Simulation summary

Rb<sub>2</sub>ZnSiTe<sub>4</sub> (I-42m) | r2SCAN+rVV10 | volume 33.1 Å^3/atom
Li<sub>3</sub>CuCl<sub>6</sub> (Cmc2<sub>1</sub>) | DFT (r2SCAN) | volume 23.5 Å^3/atom
Ca<sub>3</sub>Mn<sub>2</sub>Cu<sub>2</sub>As<sub>4</sub> (P-3m1) | DFT (r2SCAN) | volume 20.6 Å^3/atom
Li<sub>2</sub>BaAsH (Cmcm) | DFT (r2SCAN) | volume 18.8 Å^3/atom
γ-iron disilicide | DFT (r2SCAN) | volume 12.9 Å^3/atom [expt.: FeSi2 (P4/mmm): volume 12.88 Å³/atom (diffraction)]
HgGe(PO4)2 (C2/m) | DFT (r2SCAN) | volume 12.5 Å^3/atom
C<sub>17</sub>H<sub>23</sub>Cl<sub>2</sub>N<sub>3</sub>O<sub>2</sub>Zn (P1) | r2SCAN+rVV10 | volume 9.4 Å^3/atom [expt.: volume 10.04 Å³/atom (150 K, diffraction)]
UBa2K3S6 (C2/m) | r2SCAN+rVV10 | volume 29.9 Å^3/atom
CaAgGe<sub>2</sub> (P2<sub>1</sub>/m) | DFT (r2SCAN) | volume 21.2 Å^3/atom
C<sub>12</sub>H<sub>14</sub>CaN<sub>8</sub> (P2<sub>1</sub>/c) | r2SCAN+rVV10 | volume 10.0 Å^3/atom
LaNiSi (P-6m2) | DFT (r2SCAN) | volume 20.6 Å^3/atom
AcNiTcO<sub>6</sub> (P312) | r2SCAN+U | volume 13.7 Å^3/atom
Mg<sub>8</sub>Ga<sub>2</sub>Al (Immm) | DFT (r2SCAN) | volume 20.6 Å^3/atom
Na<sub>2</sub>MgUS<sub>4</sub> (P2/m) | DFT (r2SCAN) | volume 21.7 Å^3/atom
KFe<sub>2</sub>Br<sub>8</sub> (C2/m) | r2SCAN+U+rVV10 | volume 36.5 Å^3/atom
Fe<sub>2</sub>CoNi<sub>8</sub> (C2/m) | DFT (r2SCAN) | volume 10.8 Å^3/atom
C17H15BrO4 (P-1) | r2SCAN+rVV10 | volume 10.0 Å^3/atom
Sr6NiAg (P-31c) | DFT (r2SCAN) | volume 44.4 Å^3/atom
ZrNi<sub>2</sub>Si<sub>2</sub> (P4/nmm) | DFT (r2SCAN) | volume 13.5 Å^3/atom [expt.: ZrNi2Si2 (I4/mmm): volume 13.61 Å³/atom (diffraction)]
PbCd<sub>2</sub>NpO<sub>6</sub> (R3) | DFT (r2SCAN) | volume 15.1 Å^3/atom
WMo2Al (Ama2) | DFT (r2SCAN) | volume 15.2 Å^3/atom
RhPdBi (P4/nmm) | DFT (r2SCAN) | volume 18.8 Å^3/atom
BaLaSb<sub>2</sub>Te<sub>6</sub> (P2<sub>1</sub>/c) | r2SCAN+rVV10 | volume 33.9 Å^3/atom
Zr<sub>5</sub>Sb<sub>3</sub>As (P6<sub>3</sub>/mcm) | DFT (r2SCAN) | volume 21.3 Å^3/atom